{"compound": "spinel CdCr2S4", "space_group": "Fd-3m", "observed": "ordered moment = 3 μB (normal cubic spinel, single crystal, for Cr, 2 K, SQUID magnetometry)", "method": "LAK", "maximum local spin moment [μB]": 3.037}
{"compound": "Ga5P4As", "space_group": "I-4", "system": "Sb substituting for As, 1 in 4", "observed": "undoped GaP0.8As0.2 (alloy, F-43m): band gap = 2.06 eV (polycrystal, indirect, photovoltaic and luminescence)", "method": "HSE06@PBE", "calculated largest E_g near the Fermi energy [eV]": 1.980, "calculated energy of the lowest unoccupied state relative to the highest occupied state [eV]": 1.980}
{"compound": "monoclinic HfSSe", "space_group": "C2/m, no. 12", "system": "2D slab, 2-layer stack", "method": "DFT-LDA", "valence band maximum below the vacuum level [eV]": 5.87}
{"compound": "orthorhombic PtNiSi2 (platinum nickel silicide)", "space_group": "Pmc21, no. 26", "system": "neutral Si vacancy (next to 4 Ni, 2 Pt and 2 Si), pure-element reservoirs, 32-atom supercell", "method": "DFT (PBEsol)", "formation energy [eV]": 1.66}
{"compound": "orthorhombic TiNbO4 (titanium niobium oxide)", "space_group": "Cmmm, no. 65", "system": "(010) surface plane, thickness t = 10.1 Å", "method": "DFT (PBEsol)", "average distance from each atom to its closest neighbor [Å]": 1.930, "film thickness measured between the outermost atomic centers [Å]": 9.308, "shortest interatomic contact [Å]": 1.825}
{"compound": "VAl", "space_group": "P4/mmm", "system": "(110) surface, 15.1 Å film", "method": "DFT (PBE)", "electronic density of states near the Fermi level (within about 0.2 eV) [states/eV per atom]": 0.750}
{"compound": "Hf-Co compound HfCo", "system": "(110)-oriented film, with a thickness of about 9 Å", "method": "DFT (PBE)", "electronic density of states near the Fermi level (within about 0.2 eV) [states/eV per atom]": 0.690}
{"compound": "monoclinic Al-Ni compound AlNi", "space_group": "C2/m, no. 12", "observed": "AlNi (β′, Pm-3m): formation enthalpy = -118 kJ/mol (298 K)", "method": "SevenNet-0 (machine-learned potential)", "ΔH_f [eV atom⁻¹]": -0.60}
{"compound": "trigonal Ta2NbV3N6 (tantalum niobium vanadium nitride)", "space_group": "P31m, no. 157", "method": "DFT-LDA", "electronic density of states near the Fermi level (within about 0.4 eV) [states/eV per atom]": 0.520, "E_mix (ref. NbVN2 and TaVN2, both P3m1) [meV/atom]": -0.782}
{"compound": "monoclinic Ag-In-Sn compound Ag9In2Sn", "space_group": "P2/m, no. 10", "system": "Mg on the Ag site (site 4 of 4), 1 of 18 replaced", "method": "DFT (PBEsol)", "electronic density of states near the Fermi level (within about 0.4 eV) [states/eV per atom]": 0.293}
{"compound": "monoclinic Cd2AsPTe6", "space_group": "Cm, no. 8", "method": "PBE+D3(BJ)", "ΔH_f [eV atom⁻¹]": -0.01}
{"compound": "tetragonal Zn3BN3", "space_group": "P4/mmm, no. 123", "system": "neutral B vacancy, pure-element reservoirs, 28-atom supercell", "method": "MACE-MPA-0 (machine-learned potential)", "formation energy [eV]": 3.31}
{"compound": "beta-trisilicon tetranitride", "system": "Sb on the Si site, 1 of 12 replaced", "method": "PBE+D3(BJ)", "remark": "doubtful", "M_tot per cell [μB]": 0.500, "maximum local spin moment [μB]": 0.242}
{"compound": "trigonal ordered ZnS0.5Te0.5 (11-20) surface", "space_group": "P3m1, no. 156", "system": "thickness t = 4.0 Å", "method": "DFT (PBEsol)", "valence band maximum below the vacuum level [eV]": 5.89}
{"compound": "zinc-blende titanium(IV) carbide (110) surface", "system": "thickness t = 10.0 Å", "method": "DFT (PBEsol)", "calculated E_g^dir [eV]": 0.479}
{"compound": "wurtzite cadmium(II) telluride (10-10) surface", "space_group": "P63mc, no. 186", "system": "thickness t = 15.9 Å", "method": "PET-OMat-S+D3(BJ) (machine-learned potential)", "surface energy σ [J m⁻²]": 0.33}